| crystal | symmetry | case | method | remark | highest phonon wavenumber at q = 0 (without LO–TO splitting) [cm^-1] | observed |
|---|---|---|---|---|---|---|
| Mg2PdZn | No. 123 | +1% strain applied along the [001] axis | PET-OMat-S (machine-learned potential) | without LO-TO splitting | 271 | - |
| rutile magnesium difluoride | - | biaxial ε_∥ = -2.4%, (001) plane | r2SCAN+D3(BJ) | without LO-TO splitting | 559 | unstrained MgF2 (rutile, P42/mnm): highest zone-centre phonon = 511.2 cm⁻¹ (single crystal, 300 K, Raman spectroscopy) |